How well do first-principles methods describe o-YbMnO3?

Volume: calculated: HSE06 11.09 Å³/atom; r2SCAN+U 10.95 Å³/atom; r2SCAN 10.78 Å³/atom | lab: 11.02 Å³/atom (diffraction)